Computed values

Mg3Cd2HgSe6 in P3m1, trigonal | PET-MAD-S 1.6 (machine-learned potential) | bulk modulus B 48 GPa
Al4SeS3Cl4 in P1, triclinic | r2SCAN+D3(BJ) | mean atomic volume 24.4 A^3/atom
InN in P-6m2 | DFT-HSE06 | lowest optical-branch frequency at the BZ center (negative for an imaginary mode) 197.4 cm⁻¹
sodium hydrogen sulfide in I4/m, tetragonal | SevenNet-0 (machine-learned potential) | mean atomic volume 18.8 A^3/atom
La3AuGa2 in P4/mmm, tetragonal | HSE12 | lowest optical-branch frequency at the BZ center (negative for an imaginary mode) 44.36 cm⁻¹
hafnium silicate in I41/a, tetragonal, on the lattice of TiSiO4 | DFT-r2SCAN (remark: without LO-TO splitting) | highest-frequency Γ mode without LO–TO splitting 1017 cm⁻¹; vs experiment: unstrained HfSiO4 (I41/amd): highest zone-centre phonon 1022 cm⁻¹ (powder, Raman spectroscopy)
TiV2Ru in Immm, orthorhombic | DFT-PBEsol (remark: without LO-TO splitting) | highest-frequency Γ mode without LO–TO splitting 312 cm⁻¹
D019 titanium trialuminide | DFT-r2SCAN (remark: without LO-TO splitting) | highest-frequency Γ mode without LO–TO splitting 369 cm⁻¹
MgPd5P in P4/mmm, tetragonal | PET-OMat-S (machine-learned potential) | mean atomic volume 15.4 A^3/atom
dicobalt silicide in Fm-3m, cubic, -1% biaxial strain in the (001) plane | DFT-r2SCAN | mean atomic volume 11.8 A^3/atom; vs experiment: unstrained Co2Si (Pnma): volume 10.89 Å³/atom (diffraction)
PdPt2Sn4 in Cm | DFT-r2SCAN | mean atomic volume 20.7 A^3/atom
SrLaPt2Sb2 in P-3m1, trigonal | r2SCAN+rVV10 | computed VBM–CBM gap 0.00 eV
CdZn2S2Se in C222, +1.5% biaxial strain in the (001) plane | GLLB-SC | computed minimum direct energy gap 1.621 eV
Rb2H2Te in C2/c | DFT-r2SCAN (remark: without LO-TO splitting) | highest-frequency Γ mode without LO–TO splitting 4286 cm⁻¹
Al7As5Sb2 in R3m, rhombohedral, at 6 GPa | HISS | computed VBM–CBM gap 1.05 eV
Ge3Si in P-4m2, tetragonal, at 4 GPa | DFT-HSE06 | computed VBM–CBM gap 1.02 eV
tungsten(VI) oxide in Pbcm, orthorhombic | DFT-HSE06 | computed VBM–CBM gap 2.69 eV; vs experiment: WO3 (P21/c): band gap 2.6 eV (bulk)
TiCo4Ga in F-43m, cubic | SevenNet-0 (machine-learned potential) | mean atomic volume 12.3 A^3/atom
InBPAs in Pmm2, orthorhombic | PET-MAD-S 1.6 (machine-learned potential) | polycrystalline shear modulus in the Voigt-Reuss-Hill approximation 45.46 GPa | aggregate Young's modulus Y (VRH) 116.8 GPa | isotropic Poisson ratio (VRH) 0.284 | empirically predicted hardness H_V 6.864 GPa | v_L (polycrystal) 5.450 km/s | isotropic aggregate V_S 2.991 km/s
NbTe3Se8 in C2/m, monoclinic | DFT (LDA) | density of electronic states g(E) within roughly 0.4 eV on either side of the Fermi level 0.395 states/eV per atom
Li2TlBiO4 in I-42m | HISS+SOC | elastic constant C44 12.77 GPa
BeZn3O4 in I-42m | HISS | computed VBM–CBM gap 4.36 eV
Sc2SbAsO6 in R3m, +0.8% biaxial strain in the (10-10) plane | DFT-r2SCAN | strain energy 0.759 meV atom⁻¹ | mean biaxial stress (tension positive) 1.031 GPa
La2Co5NiCu4 in Cmmm, orthorhombic | DFT-r2SCAN | calculated density 8.206 g/cm^3 | mean nearest-neighbour (NN) spacing 2.559 angstrom | cell length a 5.018 angstrom | unit-cell parameter b 8.611 angstrom | lattice parameter c 8.292 angstrom | Ni–neighbour distance averaged over the 8 closest atoms 2.496 angstrom